Calculated properties

CdFeO3 (Pnma) | r2SCAN (remark: the magnetic order is undecided) | largest atomic moment: 3.19 μB | magnetisation: 0.00 T | size of the spin polarisation at Fermi level: 0.00 % | lead of parallel spins over the best other order: -1 meV per magnetic atom
τ-Zr2Co21B6 | r2SCAN | largest atomic moment: 2.13 μB | magnetisation: 1.09 T | size of the spin polarisation at Fermi level: 63 % | lead of parallel spins over the best other order: 19 meV per magnetic atom
Zr27VTe26 (P-6m2) | r2SCAN | largest atomic moment: 2.85 μB | magnetisation: 0.05 T | size of the spin polarisation at Fermi level: 54 % | lead of parallel spins over the best other order: 10 meV per magnetic atom
LaGd7Ni8O16 (P-1) | HSE06 (remark: the magnetic order is undecided) | largest atomic moment: 6.88 μB | magnetisation: 0.16 T | lead of parallel spins over the best other order: -5 meV per magnetic atom
Y12Co6Ag (Im-3) | r2SCAN | largest atomic moment: 0.91 μB | magnetisation: 0.02 T | size of the spin polarisation at Fermi level: 38 % | lead of parallel spins over the best other order: 10 meV per magnetic atom
Co2MnGe (P4/mmm) | r2SCAN | largest atomic moment: 3.17 μB | magnetisation: 1.26 T | size of the spin polarisation at Fermi level: 100 % | lead of parallel spins over the best other order: 80 meV per magnetic atom [experiment: Co2MnGe (Fm-3m): ordered moment = 3.61 μB (for Mn, spin moment, neutron scattering), saturation magnetisation = 1.307 T (bulk)]
pyrite-type IrO2 | r2SCAN | largest atomic moment: 0.28 μB | magnetisation: 0.25 T | size of the spin polarisation at Fermi level: 22 % | lead of parallel spins over the best other order: 12 meV per magnetic atom
Cr2Rh3 (Cmcm) | r2SCAN+rVV10 | largest atomic moment: 2.62 μB | magnetisation: 0.00 T | size of the spin polarisation at Fermi level: 0.00 % | lead of parallel spins over the best other order: -218 meV per magnetic atom
Y11TcF36 (P1) | r2SCAN (remark: the magnetic order is undecided) | largest atomic moment: 2.49 μB | magnetisation: 0.08 T | lead of parallel spins over the best other order: 0.0 meV per magnetic atom
LiFe6Ga6 (Immm) | r2SCAN | largest atomic moment: 2.41 μB | magnetisation: 0.00 T | size of the spin polarisation at Fermi level: 0.00 % | lead of parallel spins over the best other order: -29 meV per magnetic atom
Ti2V2Ru (I4/mmm) | r2SCAN | largest atomic moment: 1.52 μB | magnetisation: 0.00 T | size of the spin polarisation at Fermi level: 0.00 % | lead of parallel spins over the best other order: -59 meV per magnetic atom
Mg7In8CrF40 (P-1) | r2SCAN (remark: the magnetic order is undecided) | largest atomic moment: 3.07 μB | magnetisation: 0.06 T | lead of parallel spins over the best other order: 0.0 meV per magnetic atom
K3Mo2Cl9 (P63/m) | r2SCAN+U+rVV10 | largest atomic moment: 2.04 μB | magnetisation: 0.00 T | lead of parallel spins over the best other order: -61 meV per magnetic atom
Co6Ni5 (P-1) | r2SCAN | largest atomic moment: 2.01 μB | magnetisation: 1.45 T | size of the spin polarisation at Fermi level: 69 % | lead of parallel spins over the best other order: 85 meV per magnetic atom
Mn3Al9Sn (P6_3/mmc) | r2SCAN | largest atomic moment: 2.46 μB | magnetisation: 0.00 T | size of the spin polarisation at Fermi level: 0.00 % | lead of parallel spins over the best other order: -23 meV per magnetic atom
Mo2O2(PO4)(P2O7) (P2_1/c) | r2SCAN+U (remark: the magnetic order is undecided) | largest atomic moment: 0.42 μB | magnetisation: 0.04 T | lead of parallel spins over the best other order: 0.0 meV per magnetic atom
Sr24MnHf3O32 (Pm-3m) | r2SCAN (remark: the magnetic order is undecided) | largest atomic moment: 2.68 μB | magnetisation: 0.03 T | lead of parallel spins over the best other order: 0.0 meV per magnetic atom
CrSn3Ge8Te12 (Cm) | r2SCAN+rVV10 | largest atomic moment: 3.80 μB | magnetisation: 0.07 T | size of the spin polarisation at Fermi level: 81 % | lead of parallel spins over the best other order: 10 meV per magnetic atom
Li2MoBr6 (R-3) | r2SCAN+rVV10 | largest atomic moment: 1.55 μB | magnetisation: 0.10 T | lead of parallel spins over the best other order: 10 meV per magnetic atom
NaNi47Cu16 (I4/mmm) | r2SCAN | largest atomic moment: 0.70 μB | magnetisation: 0.46 T | size of the spin polarisation at Fermi level: 62 % | lead of parallel spins over the best other order: 17 meV per magnetic atom
Ca2VO4 (I4/mmm) | r2SCAN+U (remark: the magnetic order is undecided) | largest atomic moment: 0.75 μB | magnetisation: 0.00 T
Co8(PO4)4BrF3 (P1) | r2SCAN+U (remark: the magnetic order is undecided) | largest atomic moment: 2.66 μB | magnetisation: 0.00 T | lead of parallel spins over the best other order: -7 meV per magnetic atom
Fe7Co4Ga (Cmmm) | r2SCAN | largest atomic moment: 2.97 μB | magnetisation: 2.14 T | size of the spin polarisation at Fermi level: 19 % | lead of parallel spins over the best other order: 146 meV per magnetic atom
Gd2AgO4 (Cmce) | r2SCAN | largest atomic moment: 6.85 μB | magnetisation: 0.00 T | lead of parallel spins over the best other order: -5 meV per magnetic atom
Mn3WO6 (R-3) | HSE06 | largest atomic moment: 4.15 μB | magnetisation: 0.00 T | lead of parallel spins over the best other order: -21 meV per magnetic atom [experiment: Mn3WO6 (Ni3TeO6-type, R3): ordered moment = 4.4 μB (for Mn, 5 K, neutron powder diffraction)]
Co3Os (Fm-3m) | r2SCAN | largest atomic moment: 2.15 μB | magnetisation: 1.79 T | size of the spin polarisation at Fermi level: 59 % | lead of parallel spins over the best other order: 127 meV per magnetic atom
Ni11Ge2Se4 (P4mm) | r2SCAN+rVV10 (remark: the magnetic order is undecided) | largest atomic moment: 0.29 μB | magnetisation: 0.00 T | size of the spin polarisation at Fermi level: 12 % | lead of parallel spins over the best other order: -2 meV per magnetic atom
Hf2Zr2Co2In5 (Pbam) | r2SCAN | largest atomic moment: 1.28 μB | magnetisation: 0.00 T | size of the spin polarisation at Fermi level: 0.00 % | lead of parallel spins over the best other order: -49 meV per magnetic atom
TmCoGe (Pnma) | r2SCAN (remark: 4f moments left out) | largest atomic moment: 1.17 μB | magnetisation: 0.00 T | size of the spin polarisation at Fermi level: 0.00 % | lead of parallel spins over the best other order: -63 meV per magnetic atom
VPd5 (Cmmm) | r2SCAN | largest atomic moment: 1.59 μB | magnetisation: 0.00 T | size of the spin polarisation at Fermi level: 0.00 % | lead of parallel spins over the best other order: -16 meV per magnetic atom
Cr3(PO4)2 (P2_1/c) | r2SCAN+U | largest atomic moment: 3.16 μB | magnetisation: 0.00 T | lead of parallel spins over the best other order: -20 meV per magnetic atom
zinc-blende CoO (F-43m) | r2SCAN | largest atomic moment: 2.28 μB | magnetisation: 0.00 T | lead of parallel spins over the best other order: -140.3 meV per magnetic atom [experiment: CoO (NaCl type, Fm-3m): ordered moment = 3.8 μB (for Co, extrapolated to 0 K)]